Compound; Symmetry; Case; Theory; Remark; Result; experiment
InGaAl4N4P2; Cm; -; vdW-DF-cx; doubtful: it includes the strain energy of another functional's geometry; formation energy -0.59 eV/atom; -
B20 AlPt; P2_13; -; PBEsol; -; phonon-limited resistivity at 300 K 23.9 μΩ cm; resistivity = 51 μΩ cm (cubic chiral B20 (FeSi type), single crystal, 300 K, electrical transport)
NbNi; P4/nmm; -; HSE06; -; "elastic constant C13 162.7 GPa; elastic constant C33 310.5 GPa; elastic constant C44 98.37 GPa; Poisson's ratio (Hill average) 0.339"; -
Sr2AuAs; R3m; -; r²SCAN; -; mean electron effective mass 0.42 m_e; -
anatase TiO2; I41/amd; -2% biaxial strain in the (100) plane; PBEsol; -; "lowest optical phonon at the zone centre (negative if imaginary) 109.3 cm⁻¹; mean lattice thermal conductivity at 300 K 10.04 W/(m K); lattice thermal conductivity across the c axis at 300 K 12.32 W/(m K); lattice thermal conductivity along the c axis at 300 K 5.496 W/(m K); mean lattice thermal conductivity at 300 K with a single isotope of each element 10.08 W/(m K)"; "TiO2 (I41/amd): thermal conductivity = 13.9 W/(m K) (film, 345 nm, in the basal plane, 295 K, beam-offset time-domain thermoreflectance), thermal conductivity = 4.3 W/(m K) (film, 345 nm, along c, 295 K, time-domain thermoreflectance); TiO2 (anatase, I41/amd): thermal conductivity = 5.7 W/(m K) (300 nm polycrystalline sputtered film, through-thickness, electrical conductivity below 3 S/m, pulsed light heating thermoreflectance)"
Hg2SiGeP4; I-4; -; PBEsol; -; calculated band gap 0.62 eV; -
GaPt5; C2/m; -; PBEsol; -; bulk modulus 256 GPa; -
CaK2S4Sn; P2/m; -; BEEF-vdW; -; mean electron effective mass 0.26 m_e; -